DFT results

strontium lanthanum iron oxide (Sr₂LaFe₃O₉) (space group P3̄m1), -0.5% biaxial strain in the (0001) plane; r2SCAN meta-GGA; a-axis lattice constant 5.422 Å; length of lattice vector c 6.686 Å; density ρ 6.104 g cm⁻³; nearest-neighbor distance averaged over all atoms 2.074 Å; distance from iron to the closest atom in its first coordination shell 1.912 Å; distance from Fe to its farthest first-shell neighbor 1.928 Å
tetragonal strontium titanate (space group I4/mcm), +0.75% biaxial strain in the (110) plane; HSE06 hybrid DFT; a-axis lattice constant 5.518 Å; length of lattice vector c 7.858 Å; density ρ 5.095 g cm⁻³; nearest-neighbor distance averaged over all atoms 2.102 Å; distance from oxygen to the closest atom in its first coordination shell 1.941 Å; distance from O to its farthest first-shell neighbor 1.965 Å [observed: unstrained SrTiO3 (I4/mcm): a = 5.507, c = 7.796 Å (50 K); unstrained SrTiO3 (tausonite, cubic perovskite, Pm-3m): density = 5.12 g/cm³]
scheelite strontium tungstate, +1.5% uniaxial strain along [110]; mBJ; hole eff. mass (directional harmonic avg.) 3.158 m_e
sodium sulfite (Na₂SO₃) (space group P2₁/c); r2SCAN meta-GGA; average volume per atom 13 Å^3/atom [observed: Na2SO3 (P-3): volume = 13.10 Å³/atom (diffraction)]
intermetallic MgPd₅Ga₂ (space group I4/mmm), on the lattice of MgPd5Cd2; r2SCAN meta-GGA; K0 92 GPa
Co3Mo3Pt2 (space group Pmm2); MACE-MPA-0 (machine-learned potential); K0 252 GPa
ordered Hf₀.₅Zr₀.₅Fe₂ (space group F4̄3m), -1% uniaxial strain along [001]; DFT-LDA; net spin moment 0.6 Bohr magnetons per atom
fct CoPt; r2SCAN meta-GGA; average volume per atom 13 Å^3/atom [observed: volume = 13.34 Å³/atom (diffraction)]
magnesium cadmium telluride (MgCd₂Te₃) (space group Cc); r2SCAN meta-GGA; electron effective mass 0.14 m_e
HfSnGe₂O₈ (space group C2/m); MACE-MPA-0 (machine-learned potential); K0 194 GPa
tin dioxide (SnO₂) (space group P6₃/mmc); DFT (PBEsol) (remark: doubtful); hole eff. mass (directional harmonic avg.) 3.426 m_e
intermetallic Ag₂CuSn₂ (space group I4/mmm); HSE06 hybrid DFT; lowest optical phonon frequency at Γ (imaginary shown as negative) 28.66 cm-1
niobium zirconium nitride (NbZrN₂) (space group P6̄m2); PBEsol+SOC (remark: doubtful); average Fermi velocity 4.229 10⁵ m/s
HgMnSeTe (space group P3m1), on the lattice of HgZnSeTe; HSE06 hybrid DFT; maximum atom-resolved spin moment 4.537 Bohr magnetons
intermetallic Al₂CoSn (space group P6₃/mmc), on the lattice of Mg2CoSn; MS-PBEl; density of states within about 0.2 eV of the Fermi energy 0.544 states/eV per atom; spin polarization P close to the Fermi level 9.78 %; maximum atom-resolved spin moment 0.932 Bohr magnetons
sodium cadmium iodide (NaCdI₃) (space group R3̄); DFT (PBEsol); lowest optical phonon frequency at Γ (imaginary shown as negative) 35.02 cm-1; mean clamped-ion dielectric constant 4.585; zero-frequency electronic refractive index (directional average) 2.141; linear birefringence (e-ray index minus o-ray index) -0.058
Ru4Nb3C6 (space group R-3m); DFT (PBEsol); average volume per atom 11 Å^3/atom
yttrium gallium oxide (Y₃GaO) (space group Pm3̄m); TM; formation energy per atom -1.5 eV per atom
aluminum selenide (Al₂Se₅) (space group C2/m); rev-vdW-DF2 (remark: doubtful: it includes the strain energy of another functional's geometry); formation energy per atom -0.6 eV per atom
In₈Al₂As₈BiSb (space group Pm); DFT (PBEsol); average volume per atom 29 Å^3/atom
intermetallic HfCuIn (space group P6̄2m), +1.5% biaxial strain in the (0001) plane, other dimensions held; r2SCAN meta-GGA; nearest-neighbor distance averaged over all atoms 2.711 Å; distance from hafnium to the closest atom in its first coordination shell 2.890 Å; distance from Hf to its farthest first-shell neighbor 3.589 Å
xenon (Xe) (space group P6₃/mmc), at 2 GPa; GLLB-SC; calculated VBM–CBM gap 9.9 eV [observed: Xe (Fm-3m) at ambient pressure: band gap = 9.3 eV (exciton series limit in absorption and reflection)]
carbon disulfide (CS₂) (space group P3̄m1); rVV10; density of states within about 0.2 eV of the Fermi energy 0.429 states/eV per atom; average Fermi velocity 6.402 10⁵ m/s; relative total energy (Cmce phase taken as zero) 1212 meV per atom
Ti7NbS8 (space group P-6m2); r2SCAN meta-GGA; density ρ 4.750 g cm⁻³; nearest-neighbor distance averaged over all atoms 2.478 Å; a-axis lattice constant 6.551 Å; length of lattice vector c 6.437 Å; mean distance between the niobium site and the 6 closest atoms 2.504 Å
intermetallic TaRh₂ (space group I4₁/amd); r2SCAN meta-GGA; average volume per atom 15 Å^3/atom
Cu3CS4 (space group I-42m), -0.5% uniaxial strain along [001]; DFT (PBEsol); calculated VBM–CBM gap 0.0 eV
zirconium tantalum germanide (Zr₅TaGe₄) (space group P4/m), -2% biaxial strain in the (001) plane; GAM; calculated VBM–CBM gap 0.0 eV
TaMn2Ga (space group P4/mmm), +3.6% biaxial strain in the (001) plane; DFT (PBEsol); a-axis lattice constant 4.217 Å; length of lattice vector c 3.027 Å; density ρ 11.12 g cm⁻³; nearest-neighbor distance averaged over all atoms 2.595 Å; distance from tantalum to the closest atom in its first coordination shell 2.595 Å; distance from Ta to its farthest first-shell neighbor 3.027 Å
barium iron ruthenium oxide (Ba₃FeRuO₈) (space group R3m); DFT-LDA; net spin moment 0.4 Bohr magnetons per atom
intermetallic FePt₂Ni (space group P4/mmm); N12; average volume per atom 13 Å^3/atom
molybdenum phosphide (MoP) (space group P6₃/mmc), +2% biaxial strain in the (0001) plane, other dimensions held; DFT-LDA; density of states within about 0.2 eV of the Fermi energy 0.426 states/eV per atom; average Fermi velocity 5.887 10⁵ m/s; energy relative to the unstrained structure 16.12 meV per atom; average in-plane stress (tensile positive) 9.055 GPa
intermetallic Ni₃Cu (space group I4/mmm); PBEsol+DMFT; largest screened d-shell local moment in the paramagnetic phase 0.304 Bohr magnetons; max. d-shell μ_inst 1.019 Bohr magnetons; quasiparticle mass enhancement 2.223